1. (010) CuInGa3 surface (P2_1/m), 3.9 Å film: r2SCAN meta-GGA (remark: doubtful) DOS within ~0.2 eV of EF 0.301 states/eV per atom
2. (11-20) Hf4AuZnC2 surface (P-6m2), 4.9 Å film: r2SCAN meta-GGA DOS within ~0.2 eV of EF 0.752 states/eV per atom
3. La5CS4, (110) film, about 13 Å thick ({210} on the underlying cubic axes): r2SCAN meta-GGA DOS within ~0.2 eV of EF 0.437 states/eV per atom
4. (110) Hf4MoPd surface (P4/mmm), 9.4 Å film: optB88-vdW DOS within ~0.2 eV of EF 1.158 states/eV per atom
5. Pt3Si (C2/m), (010) surface, 3.9 Å film: HSE06 hybrid DFT DOS within ~0.2 eV of EF 0.404 states/eV per atom
6. (110) Ti3IrRh2 surface (P4/mmm), 8.2 Å film: r2SCAN meta-GGA DOS within ~0.2 eV of EF 0.726 states/eV per atom
7. CaZn2Bi2 (P-3m1): r2SCAN+SOC DOS within ~0.2 eV of EF 0.076 states/eV per atom
8. (100) CeNi2Ge2 surface (I4/mmm), 4.1 Å film: GGA-PBEsol DOS within ~0.2 eV of EF 2.160 states/eV per atom, degree of spin polarisation around EF 51.97 %, max. atomic spin moment ms 0.527 μB
9. (001) PtCu2 surface (I4_1/amd), 16.7 Å film: r2SCAN meta-GGA DOS within ~0.2 eV of EF 0.467 states/eV per atom
10. (10-10) TiPdSi surface (P-62m), 9.2 Å film: GGA-PBEsol DOS within ~0.2 eV of EF 0.942 states/eV per atom
11. (100) BaAuSn3 surface (I4mm), 7.5 Å film: HSE12+SOC (remark: doubtful) DOS within ~0.2 eV of EF 0.370 states/eV per atom
12. (100) NbMo4 surface (I4/m), 7.1 Å film: r2SCAN meta-GGA DOS within ~0.2 eV of EF 0.989 states/eV per atom
13. (100) ScMn2Al5 surface (I4/mmm), 9.8 Å film: HSE06 hybrid DFT DOS within ~0.2 eV of EF 0.352 states/eV per atom, degree of spin polarisation around EF -7.75 %, max. atomic spin moment ms 4.218 μB
14. (100) TaMnPt2 surface (I4/mmm), 3.9 Å film: PBEsol+SOC (remark: doubtful) DOS within ~0.2 eV of EF 0.983 states/eV per atom
15. (311) iridium surface, 13.9 Å film: v2-sregTM DOS within ~0.2 eV of EF 1.128 states/eV per atom
16. (001) La3Au2Si4 surface (C2/m), 8.3 Å film: r2SCAN meta-GGA DOS within ~0.2 eV of EF 0.614 states/eV per atom
17. (110) Hf2Zr3C2N3 surface (I4/mmm), 9.2 Å film: GGA-PBEsol DOS within ~0.2 eV of EF 0.209 states/eV per atom
18. (101) BaAl2Ge2 surface (I4/mmm), 16.1 Å film: GGA-PBEsol DOS within ~0.2 eV of EF 0.270 states/eV per atom
19. SrPd4Si4, thin film exposing the (100) face, about 8 Å thick (on the ordered crystal's own axes), with Cu for the outermost Pd: HSE12s+SOC DOS within ~0.2 eV of EF 0.227 states/eV per atom
20. (11-20) La3BiS2 surface (P-3m1), 8.6 Å film: HSE06 hybrid DFT DOS within ~0.2 eV of EF 0.485 states/eV per atom
21. Ag2CuSnSe4 (I-42m), (100) surface, 8.5 Å film: r2SCAN+D3(BJ) DOS within ~0.2 eV of EF 0.447 states/eV per atom
22. Ti8Ir2Ga (C2/m), (110) surface, 12.3 Å film: GGA-PBEsol DOS within ~0.2 eV of EF 1.226 states/eV per atom
23. BaPd2Ge (R-3m): GGA-PBEsol DOS within ~0.2 eV of EF 0.599 states/eV per atom, mean Fermi speed 5.550 10⁵ m/s, G_Hill 22.58 GPa, E_Hill 60.96 GPa, elastic constant C11 125.3 GPa, elastic constant C12 64.18 GPa
24. MgHoSn (I4/mmm): WC DOS within ~0.2 eV of EF 6.139 states/eV per atom, degree of spin polarisation around EF -93.74 %, max. atomic spin moment ms 3.598 μB [expt.: ordered moment 9.86 μB (for Ho, 2 K, neutron powder diffraction)]